Simulation summary

Compound, Space group, System, Functional, Remark, Result, experimental value
hexagonal Mg3InN3, P6_3/mmc, -, PBEsol, -, volume per atom 15 Å³ per atom, -
rhombohedral As2S2Se, R-3m, "(0001) in-plane biaxial strain of +1.5%, no out-of-plane cell relaxation", HSE06+D3, -, calculated min. direct gap 1.413 eV; hole effective mass mh* harmonically averaged over directions 0.651 m₀; total energy per atom referenced to zero strain 4.481 meV atom⁻¹; avg. in-plane stress (+ = tension) 2.224 GPa, -
monoclinic VSnPtSe6, Cm, "AFM, alternating (001) planes", rVV10, -, D(E) averaged from about 0.4 eV below to about 0.4 eV above EF 0.536 states/eV per atom; maximum spin magnetic moment on a single atom 1.351 μB; energy difference E − EFM (reference initialized as FM) 8.78 meV per V atom, -
monoclinic Zr2Ti2MoC4, Cm, -1.5% isotropic strain within the (001) plane, r2SCAN, -, volume per atom 12 Å³ per atom, -
tetragonal TaCo2Al5, I4/mmm, -, BLYP, doubtful: it includes the strain energy of another functional's geometry, enthalpy of formation -0.4 eV atom⁻¹, -
rhombohedral Ga5Al3As8, R3m, +0.5% strain applied along the [11-20] axis, PBEsol, -, hole effective mass mh* harmonically averaged over directions 0.136 m₀; total energy per atom referenced to zero strain 0.172 meV atom⁻¹; applied uniaxial stress (σ > 0 for tension) 0.542 GPa, -
tetragonal lanthanum diantimonide, P4/nmm, -, MACE-MPA-0 (machine-learned potential), -, volume per atom 31 Å³ per atom, -
BaCdTiSe4, P21/m, +1% biaxial strain in the (100) plane, EV93, -, calculated band-gap energy 1.6 eV, -
triclinic C6H11NO2, P-1, +0.5% strain applied along the [010] axis, r2SCAN+D3(BJ)-ATM, -, total energy per atom referenced to zero strain 0.017 meV atom⁻¹, -
cubic AgHgF3, Pm-3m, -, r2SCAN, -, D(E) averaged from about 0.2 eV below to about 0.2 eV above EF 0.126 states/eV per atom, -
tetragonal FeCu, P4/mmm, -, HSE03, -, D(E) averaged from about 0.2 eV below to about 0.2 eV above EF 0.333 states/eV per atom; spin polarization near the Fermi level -35.78 %; maximum spin magnetic moment on a single atom 3.063 μB, "Fe0.5Cu0.5 (alloy, Fm-3m): ordered moment = 2.35 μB (for Fe, low-temperature saturation magnetization)"
monoclinic Ba2SrCaSe3S, C2/m, "C2/m ordering, 42% unlike pairs", TPSSh, -, calculated band-gap energy 2.7 eV, -
Sc3SbIn2F14, Imm2, at 10 GPa, sX-LDA, -, calculated min. direct gap 4.182 eV, -
monoclinic C22H8NiO6S12, P2_1/c, -, rVV10, -, wavenumber of the lowest-lying optical phonon at the Brillouin zone centre (negative if imaginary) 10.93 cm⁻¹, -
orthorhombic PbGe2Si5, Pmm2, under 2 GPa, r2SCAN, -, lattice parameter a 3.965 Å; lattice parameter b 3.970 Å; cell parameter along the c axis 11.30 Å; calculated density 4.601 g/cm³; average nearest-neighbor distance ⟨dNN⟩ 2.408 Å; shortest Ge–X distance (X in the first shell) 2.394 Å, -
8H-carborundum, -, -2.4% isotropic strain within the (11-20) plane, PBEsol, -, electron effective mass 0.37 m₀, unstrained SiC (phase not stated): electron mass = 0.6 m_e (mean value)